Experimentally, unstrained SnZnCu2S4 (I-4) has a volume of 20.02 Å³/atom (293 K, diffraction). r2SCAN+D3(BJ)-ATM predicts that SnZnCu2S4 (space group I-42m, tetragonal) (+0.75% axial strain in the [100] direction) has a volume of 19.6 Å³ per atom.
r2SCAN+D3(BJ) gives VP2 (space group C2/m, monoclinic) (-0.8% axial strain in the [001] direction) a volume of 13.3 Å³ per atom.
DFT-r2SCAN gives InZr3C (space group Pm-3m, cubic) a volume of 19.1 Å³ per atom.
r2SCAN+rVV10 predicts that Al3Ru4Mo (space group P4/mmm, tetragonal) has a volume of 13.6 Å³ per atom.
Experiment gives MgBa2N6C6O6 (R-3) a volume of 11.37 Å³/atom (153 K, diffraction). MACE-MPA-0 (machine-learned potential) gives MgBa2N6C6O6 (space group R-3, rhombohedral) a volume of 11.9 Å³ per atom.
DFT (LDA) predicts that In5N2P2As (space group R3m, rhombohedral) has a volume of 21.2 Å³ per atom.
PET-OMat-S (machine-learned potential) predicts that Li9NSe3 (space group Pm-3m, cubic) has a volume of 14.4 Å³ per atom.
Experimentally, MoP (P-6m2) has a volume of 14.35 Å³/atom (diffraction). PET-OMAD-S (machine-learned potential) gives MoP (space group P6_3/mmc, hexagonal) a volume of 14.1 Å³ per atom.